r²SCAN+rVV10 gives rhombohedral Ni3Se2 (R32, rhombohedral) a volume of 15 Å³ per atom. In the lab, Ni3Se2 (R32) shows a volume of 15.21 Å³/atom (diffraction).

LDA predicts that AgIn4 (I4/mmm) (remark: doubtful) has a density of states within about 0.4 eV of the Fermi level of 0.404 states/eV per atom.

r²SCAN predicts that Al2Ba3Ge2 (Immm, orthorhombic) has a lattice constant a of 4.347 Å, a lattice constant b of 5.155 Å, a lattice constant c of 20.01 Å, a density of 4.527 g/cm³, a mean distance to the nearest neighbour of 2.998 Å and a shortest distance between two atoms of 2.587 Å.

SCAN predicts that the (100) surface of GaInSSe (Pmn21, orthorhombic) (7.7 Å slab) has an ionization potential of 6.0 eV.

PET-OMat-S (machine-learned potential) predicts that the (001) surface of Ti2CuAl (P21/m) (7.5 Å film) has a surface energy of 2.1 J/m².

vdW-DF-cx predicts that AgAuMg2 (Fm-3m, cubic) has a density of states within about 0.2 eV of the Fermi level of 0.273 states/eV per atom and a mean Fermi velocity of 12.67 10⁵ m/s.

r²SCAN predicts that the (100) surface of ScSbTe (Pnma) (15.0 Å film) has a mean distance to the nearest neighbour of 2.993 Å, a distance between the film's outermost nuclei of 13.95 Å and a shortest distance between two atoms of 2.881 Å.

OFR2 gives GdCu2In (Fm-3m) a net moment of 1.8 μB per atom.